Calculated properties

Calculations on CaMnO3 (Pnma, No. 62) with Boltzmann equation in the hybrid HSE06 (remark: without scattering by spins) yield a ratio of the best direction's lattice thermal conductivity to the worst's at 300 K by the Boltzmann equation in HSE06 of 1.07, a lattice thermal conductivity in its worst direction at 300 K by the Boltzmann equation in HSE06 of 8.32 W/(m K), a mean lattice thermal conductivity at 300 K by the Boltzmann equation in HSE06 of 8.58 W/(m K) and a mean lattice thermal conductivity in HSE06 at 300 K in grains of 50 nm of 5.3 W/(m K). Experimentally, it has a thermal conductivity of 3.5 W/(m K) (polycrystal, 295 K).